DFT results

| Compound | Space group | System | Theory | Remark | Result | observed |
|---|---|---|---|---|---|---|
| Ta-Ir-Co compound TaIrCo2 | P4/mmm, tetragonal | pressure: 5 GPa | PBEsol+SOC | - | density of states within about 0.2 eV of the Fermi level 0.786 states/eV per atom; mean Fermi velocity 3.120 10⁵ m/s | - |
| tungsten digermanide | I4/mmm, tetragonal | [001] axis strained uniaxially by -0.75% | PBE+SOC | - | density of states within about 0.2 eV of the Fermi level 0.259 states/eV per atom; mean Fermi velocity 4.410 10⁵ m/s | - |
| HfTi3N4 | C2/m | +4.5% biaxial strain in the (001) plane, other dimensions held | r²SCAN | - | density of states within about 0.2 eV of the Fermi level 0.488 states/eV per atom; energy relative to the unstrained cell 77.02 meV/atom; mean in-plane stress, positive in tension 24.59 GPa | - |
| Pt-Pd compound Pt3Pd | Cmmm, orthorhombic | [100] axis strained uniaxially by -1% | AM05 | - | density of states within about 0.2 eV of the Fermi level 1.826 states/eV per atom | - |
| tungsten titanium vanadium silicide (WTiV2Si4) | Pmm2, orthorhombic | (100) plane strained biaxially by -2.25% | r²SCAN | - | density of states within about 0.2 eV of the Fermi level 0.453 states/eV per atom | - |
| Ni-Co-In compound NiCoIn | P63/mmc, hexagonal | pressure: 16 GPa | PW91 | - | density of states within about 0.2 eV of the Fermi level 1.027 states/eV per atom; spin polarisation near the Fermi level -19.30 % | - |
| RuPt | P4/mmm | +1.6% biaxial strain in the (001) plane | PBEsol | - | density of states within about 0.2 eV of the Fermi level 1.372 states/eV per atom; mean Fermi velocity 4.702 10⁵ m/s; mean in-plane stress, positive in tension 6.862 GPa | - |
| Ti2NbS2Se4 | P3m1, trigonal | - | rev-vdW-DF2 | - | density of states within about 0.2 eV of the Fermi level 0.420 states/eV per atom | - |
| Al-Cu compound AlCu | P-6m2, hexagonal | ε = +2% along [1-100], all other strain components zero | r²SCAN | - | density of states within about 0.2 eV of the Fermi level 0.229 states/eV per atom; mean Fermi velocity 8.720 10⁵ m/s | - |
| lanthanum yttrium titanium oxide (LaYTi2O6) | Fm-3m, cubic | - | PBE | - | density of states within about 0.2 eV of the Fermi level 0.352 states/eV per atom | - |
| Ge7Si | R3 | - | GFN1-xTB (tight binding) | - | density of states within about 0.2 eV of the Fermi level 0.143 states/eV per atom | - |
| B2 CoFe | Pm-3m, cubic | - | PBE | - | density of states within about 0.2 eV of the Fermi level 0.647 states/eV per atom; mean Fermi velocity 4.163 10⁵ m/s; spin polarisation near the Fermi level -52.16 %; largest spin moment on one atom 2.821 μB | ordered moment = 2.9 μB (for Fe) |
| magnesium zinc selenide (MgZnSe2) | P4/mmm, tetragonal | [110], [001] shear strain component = +4.5% | PBE | doubtful | density of states within about 0.2 eV of the Fermi level 0.139 states/eV per atom | - |
| HfNbCN | P3m1 | - | r²SCAN | - | density of states within about 0.2 eV of the Fermi level 0.576 states/eV per atom; mean Fermi velocity 3.019 10⁵ m/s | - |
| RuIr | P-3m1 | - | SCAN | - | density of states within about 0.2 eV of the Fermi level 0.781 states/eV per atom; mean Fermi velocity 5.679 10⁵ m/s | - |
| lanthanum titanium trioxide | P3m1, trigonal | - | LDA | - | density of states within about 0.2 eV of the Fermi level 0.639 states/eV per atom; spin polarisation near the Fermi level 63.66 %; largest spin moment on one atom 0.504 μB | LaTiO3 (orthorhombic perovskite, GdFeO3-type, Pnma): ordered moment = 0.57 μB (for Ti, neutron powder diffraction) |